[DFT (PBEsol)] Al₂IrPt (P4/mmm, no. 123), at the lattice parameters of CoPtAl₂: mean nearest-neighbour distance = 2.551 Å, Ir-site bond length averaged over the 8 nearest neighbours = 2.548 Å
[DFT (PBE)] MgO₃Ti (C2/m, no. 12), under biaxial strain of +3% in the (001) plane, other dimensions fixed (remark: doubtful): electron band mass = 4.22 mₑ
[GW (G0W0@PBE)] SnF4 (I4/mmm): calculated minimum vertical band gap = 6.901 eV
[DFT (PBEsol)] BiNO₂Sr (I4/mcm, no. 140), under 7.5 GPa (remark: doubtful): average DOS within approximately ±0.2 eV of the Fermi level = 0.296 states/eV per atom
[PET-OMat-S (machine-learned potential)] Ge₂NiTa (I4/mmm, no. 139): volume = 15.1 Å³/atom
[DFT (PBEsol)] MnN₂Si (Pna2₁, no. 33), (001)-plane biaxial strain: +3.6%: volume = 10.8 Å³/atom [measured: unstrained MnN2Si (Pna21): volume = 10.83 Å³/atom (diffraction)]
[vdW-DF-cx] MgO₆Zn₅ (R3, no. 146), (0001)-plane biaxial strain: +2%: electron band mass = 0.19 mₑ
[DFT (PBEsol)] O₆Pb₂TiZr (Pmm2, no. 25), (010)-plane biaxial strain: +2.25%: elastic strain energy = 7.412 meV/atom, average in-plane normal stress (+ tensile, − compressive) = 3.653 GPa
[DFT (PBEsol)] ordered Si₀.₅Ge₀.₅ (P-6m2, no. 187), uniaxial [11-20] strain of +1%: mean transverse strain ε_trans = -0.186 %
[PET-OMat-S (machine-learned potential)] GaN₂Y (P3m1, no. 156), under biaxial strain of +2.4% in the (0001) plane, other dimensions fixed: elastic strain energy = 12.62 meV/atom, average in-plane normal stress (+ tensile, − compressive) = 5.333 GPa
[RPBE] AlCuRe₂ (Pmmm, no. 47): calculated energy band gap = 0.00 eV
[DFT (LDA)] ordered AlSe₀.₇₅S₀.₂₅ (P3m1, no. 156): calculated energy band gap = 1.14 eV